SevenNet-l3i5 (machine-learned potential) run on Hf2SnSiO8 [I-4m2] finished: second-order elastic constant C44 = 46.74 GPa, Poisson's ratio (Hill) = 0.345, longitudinal sound velocity vl (polycrystalline) = 6.314 km s⁻¹, vt (polycrystal) = 3.074 km s⁻¹, θD from elastic constants = 446.7 K
GFN1-xTB (tight binding) run on ordered AlP₀.₅As₀.₅ [P-4m2] finished: second-order elastic constant C44 = 43.21 GPa, Poisson's ratio (Hill) = 0.294, empirical-model Hv = 4.962 GPa, longitudinal sound velocity vl (polycrystalline) = 6.038 km s⁻¹, vt (polycrystal) = 3.263 km s⁻¹, θD from elastic constants = 389.9 K
PET-MAD-S 1.6 (machine-learned potential) run on lonsdaleite (C) [P6₃/mmc] finished: second-order elastic constant C44 = 438.5 GPa
MACE-MPA-0 (machine-learned potential) run on Ga₂Al₃P₄As [R3m] finished: second-order elastic constant C44 = 36.73 GPa, Poisson's ratio (Hill) = 0.295, empirical-model Hv = 6.287 GPa, longitudinal sound velocity vl (polycrystalline) = 6.626 km s⁻¹, vt (polycrystal) = 3.570 km s⁻¹, θD from elastic constants = 428.0 K
LDA run on niobium nitride NbN [Fm-3m], in the ZrN lattice finished: second-order elastic constant C44 = 72.06 GPa, Poisson's ratio (Hill) = 0.290, longitudinal sound velocity vl (polycrystalline) = 6.605 km s⁻¹, vt (polycrystal) = 3.590 km s⁻¹, θD from elastic constants = 526.4 K [experiment: unstrained NbN (Fm-3m): C44 117 GPa (295 K, neutron scattering), Poisson's ratio 0.26 (sound velocity), Debye temperature 363 K (calorimetric, heat capacity); unstrained NbN (hexagonal epsilon-NbN, P63/mmc): longitudinal speed of sound 8.77 km/s (ceramic, 300 K, ultrasonic interferometry), transverse speed of sound 4.91 km/s (ceramic, 300 K, ultrasonic interferometry)]
SevenNet-l3i5 (machine-learned potential) run on MnCoPt3Ni3 [P-4m2] finished: second-order elastic constant C44 = 118.2 GPa
MACE-MPA-0 (machine-learned potential) run on Al8P3NAs4 [R3m] finished: second-order elastic constant C44 = 31.90 GPa, Poisson's ratio (Hill) = 0.327, empirical-model Hv = 5.149 GPa, longitudinal sound velocity vl (polycrystalline) = 6.466 km s⁻¹, vt (polycrystal) = 3.276 km s⁻¹, θD from elastic constants = 400.6 K
PET-OMat-S (machine-learned potential) run on nickel oxide NiO [P4₂/mmc] finished: second-order elastic constant C44 = 11.27 GPa, Poisson's ratio (Hill) = 0.391, longitudinal sound velocity vl (polycrystalline) = 5.599 km s⁻¹, vt (polycrystal) = 2.367 km s⁻¹, θD from elastic constants = 364.1 K [experiment: NiO (Fm-3m): longitudinal speed of sound 6.58 km/s (298 K), transverse speed of sound 3.68 km/s (293 K); NiO (NaCl structure, Fm-3m): Debye temperature 595 K (calorimetric); NiO (R-3m): Poisson's ratio 0.28 (single crystal, 298 K, Voigt-Reuss-Hill average of measured pseudocubic elastic constants)]
PW91 run on fcc Sn finished: second-order elastic constant C44 = 14.71 GPa
MACE-MPA-0 (machine-learned potential) run on Hf₂TiCN₂ [I4mm] finished: second-order elastic constant C44 = 161.6 GPa, Poisson's ratio (Hill) = 0.241, longitudinal sound velocity vl (polycrystalline) = 6.871 km s⁻¹, vt (polycrystal) = 4.014 km s⁻¹, θD from elastic constants = 591.2 K
PBEsol run on cubic Ag₂O finished: second-order elastic constant C44 = -2.13 GPa
PBEsol run on TlAlPAs [P3m1], in the InAlPAs lattice finished: second-order elastic constant C44 = 23.27 GPa, Poisson's ratio (Hill) = 0.323, longitudinal sound velocity vl (polycrystalline) = 4.345 km s⁻¹, vt (polycrystal) = 2.221 km s⁻¹, θD from elastic constants = 256.6 K
PET-OMAD-S (machine-learned potential) run on calcium antimonide Ca₂Sb [I4/mmm] finished: second-order elastic constant C44 = 23.35 GPa, Poisson's ratio (Hill) = 0.201, longitudinal sound velocity vl (polycrystalline) = 4.409 km s⁻¹, vt (polycrystal) = 2.696 km s⁻¹, θD from elastic constants = 283.9 K
SevenNet-l3i5 (machine-learned potential) run on barium copper selenide Ba₂CuSe₃ [P-6] finished: second-order elastic constant C44 = 0.87 GPa, Poisson's ratio (Hill) = 0.459, longitudinal sound velocity vl (polycrystalline) = 2.715 km s⁻¹, vt (polycrystal) = 0.750 km s⁻¹, θD from elastic constants = 74.65 K
PBEsol run on face-centered cubic Ag finished: second-order elastic constant C44 = 54.33 GPa [experiment: C44 46.1 GPa (fcc, 298 K)]
PET-OMat-S (machine-learned potential) run on In₂AgSn intermetallic [P4/mmm] finished: second-order elastic constant C44 = 6.90 GPa, Poisson's ratio (Hill) = 0.415, longitudinal sound velocity vl (polycrystalline) = 2.725 km s⁻¹, vt (polycrystal) = 1.036 km s⁻¹, θD from elastic constants = 119.9 K
PET-OMat-S (machine-learned potential) run on MoSiC₂ [P6₃mc] finished: second-order elastic constant C44 = 58.26 GPa
r2SCAN run on MoRu₂Al intermetallic [Fm-3m] finished: second-order elastic constant C44 = 118.9 GPa, Poisson's ratio (Hill) = 0.342, longitudinal sound velocity vl (polycrystalline) = 6.321 km s⁻¹, vt (polycrystal) = 3.097 km s⁻¹, θD from elastic constants = 428.4 K
PET-OMat-S (machine-learned potential) run on Al₃NP₂ [P3m1] finished: second-order elastic constant C44 = 43.00 GPa, Poisson's ratio (Hill) = 0.294, empirical-model Hv = 6.853 GPa, longitudinal sound velocity vl (polycrystalline) = 7.849 km s⁻¹, vt (polycrystal) = 4.238 km s⁻¹, θD from elastic constants = 545.7 K
PET-OMat-S (machine-learned potential) run on Ni₃AgInBi intermetallic [P3m1] finished: second-order elastic constant C44 = 21.37 GPa, Poisson's ratio (Hill) = 0.389, longitudinal sound velocity vl (polycrystalline) = 3.642 km s⁻¹, vt (polycrystal) = 1.551 km s⁻¹, θD from elastic constants = 207.1 K
LDA run on Pb₃GeS₄ [P4/mmm] finished: second-order elastic constant C44 = 21.95 GPa, Poisson's ratio (Hill) = 0.261, longitudinal sound velocity vl (polycrystalline) = 3.989 km s⁻¹, vt (polycrystal) = 2.269 km s⁻¹, θD from elastic constants = 263.5 K
PBEsol run on vanadium carbide VC [Fm-3m], in the TaC lattice finished: second-order elastic constant C44 = 141.2 GPa, maximum site-projected spin moment = 0.000 μB, Poisson's ratio (Hill) = 0.127, longitudinal sound velocity vl (polycrystalline) = 7.337 km s⁻¹, vt (polycrystal) = 4.796 km s⁻¹, θD from elastic constants = 704.2 K [experiment: unstrained VC (cubic, Fm-3m): Poisson's ratio 0.22]
PET-MAD-S 1.6+D3(BJ) (machine-learned potential) run on AsSbSeTe₂ [R3m] finished: second-order elastic constant C44 = 16.36 GPa, Poisson's ratio (Hill) = 0.265, longitudinal sound velocity vl (polycrystalline) = 2.938 km s⁻¹, vt (polycrystal) = 1.660 km s⁻¹, θD from elastic constants = 179.6 K
SevenNet-0 (machine-learned potential) run on Zr3Co3Ge2Si [P-6] finished: second-order elastic constant C44 = 72.77 GPa, Poisson's ratio (Hill) = 0.354, longitudinal sound velocity vl (polycrystalline) = 5.445 km s⁻¹, vt (polycrystal) = 2.585 km s⁻¹, θD from elastic constants = 347.8 K
PET-OMat-S (machine-learned potential) run on CrMnPSb [P3m1] finished: second-order elastic constant C44 = 92.22 GPa, Poisson's ratio (Hill) = 0.219, longitudinal sound velocity vl (polycrystalline) = 4.048 km s⁻¹, vt (polycrystal) = 2.427 km s⁻¹, θD from elastic constants = 314.4 K
PW91 run on Li₃Zn intermetallic [Fm-3m], in the Li₃Au lattice finished: second-order elastic constant C44 = 22.88 GPa, Poisson's ratio (Hill) = 0.346
PET-MAD-S 1.6 (machine-learned potential) run on lithium vanadium niobium oxide Li₂VNbO₆ [R3] finished: second-order elastic constant C44 = 35.51 GPa
MACE-MPA-0 (machine-learned potential) run on EuSrSeTe [R3m] finished: second-order elastic constant C44 = 32.33 GPa, Poisson's ratio (Hill) = 0.233, longitudinal sound velocity vl (polycrystalline) = 3.611 km s⁻¹, vt (polycrystal) = 2.132 km s⁻¹, θD from elastic constants = 218.9 K
GFN1-xTB (tight binding) run on tin lead germanide Sn₄PbGe₃ [P3m1] finished: second-order elastic constant C44 = 14.31 GPa
revPBE run on fcc Cu finished: second-order elastic constant C44 = 73.42 GPa, Poisson's ratio (Hill) = 0.333, longitudinal sound velocity vl (polycrystalline) = 4.712 km s⁻¹, vt (polycrystal) = 2.356 km s⁻¹, θD from elastic constants = 340.7 K [experiment: C44 75.4 GPa (at room temperature, by averaging published measurements, on single crystals), Poisson's ratio 0.34 (fcc, 293 K), longitudinal speed of sound 4.7 km/s (mean value), transverse speed of sound 2.27 km/s (approximate), Debye temperature 320 K (fcc, 298 K, calorimetric)]
LDA run on Cs [Im-3m] finished: second-order elastic constant C44 = 1.75 GPa, Poisson's ratio (Hill) = 0.332 [experiment: C44 1.48 GPa (bcc, single crystal, 78 K), Poisson's ratio 0.3 (bcc)]
PET-OMAD-S (machine-learned potential) run on ordered Zn₀.₅Cd₀.₅Se [P3m1] finished: second-order elastic constant C44 = 17.55 GPa, Poisson's ratio (Hill) = 0.341, longitudinal sound velocity vl (polycrystalline) = 3.841 km s⁻¹, vt (polycrystal) = 1.889 km s⁻¹, θD from elastic constants = 215.4 K